Computed values

Compound & Space group & Case & Theory & Remark & Result & experiment \\
\hline
K2AuAgO4 & Pm & Hg substituting for Ag, 1 in 4 & r2SCAN+D3(BJ)-ATM & doubtful: it relaxed to a cell whose proportions differ from the given one's by over 8% & substitutional energy 0.2 eV & - \\
Sr2IrPt3Al4 & C222, #21 & Fe substitutional on Pt (FePt) (4-fold site), 1 in every 9 substituted & DFT-PBEsol & - & substitutional energy 2.5 eV & - \\
InSb5Te9 & P3m1, #156 & - & HSE06+D3(BJ) & - & calculated largest energy gap near the Fermi level 0.249 eV; calculated energy gap between occupied and unoccupied states 0.249 eV & - \\
CsLiHgTe2 & I-4m2 & Sb substituting for Hg, 1 in 5 & DFT-HSE06 & - & calculated largest energy gap near the Fermi level 0.752 eV; calculated energy gap between occupied and unoccupied states 0.274 eV; cell spin magnetic moment 1 Bohr magnetons; largest atomic spin magnetic moment 0.294 Bohr magnetons & - \\
WTi3O8 & Immm, #71 & neutral vacancy on the O sublattice (VO) (site 1 of 3), 36 atoms/cell & DFT-r2SCAN & - & average nearest-neighbor outward relaxation at the defect site 0.315 Å; largest displacement of a host atom 0.359 Å & - \\
Heusler MnCo2Sn & - & Cr substitutional on Sn (CrSn), 1 in every 8 substituted & BEEF-vdW & doubtful: it includes the strain energy of another functional's geometry & substitutional energy 0.8 eV & - \\
scandium aluminate (ScAlO3) & Pm-3m, #221 & - & DFT-r2SCAN & - & average volume per atom 9 Å^3/atom & ScAlO3 (Pnma): volume 9.30 Å³/atom (293 K, diffraction) \\
TiPd2 & I4/mmm, #139 & As substitutional on Pd (AsPd), 1 in every 18 substituted & r2SCAN+D3(BJ) & - & density of states N(E) averaged over approximately EF ± 0.4 eV 0.509 states/eV per atom & - \\
Ag4Al5(100) slab & P-1, #2 & 16.1 Å thin film & r2SCAN+SOC & - & density of states N(E) averaged over approximately EF ± 0.2 eV 0.284 states/eV per atom & - \\
Pt3S2Te2Se2 & - & isolated sheet & DFT-r2SCAN & - & average nearest-neighbour interatomic distance 2.475 Å; thickness d from the bottommost to the topmost atom 3.302 Å; length of lattice vector a 3.725 Å; unit-cell parameter b 19.29 Å; average distance d_avg from Se to the 3 nearest atoms 2.530 Å; average distance d_avg from Te to the 3 nearest atoms 2.658 Å & - \\
FrAgF5(100) slab & C2/m, #12 & 13.3 Å thin film & DFT-HSE06 & - & calculated energy band gap 0.0 eV & - \\
FrKCl2 & R-3m & (11-20) surface, 11.7 Å film & DFT-r2SCAN & - & E_surf 0.2 J/m2 & - \\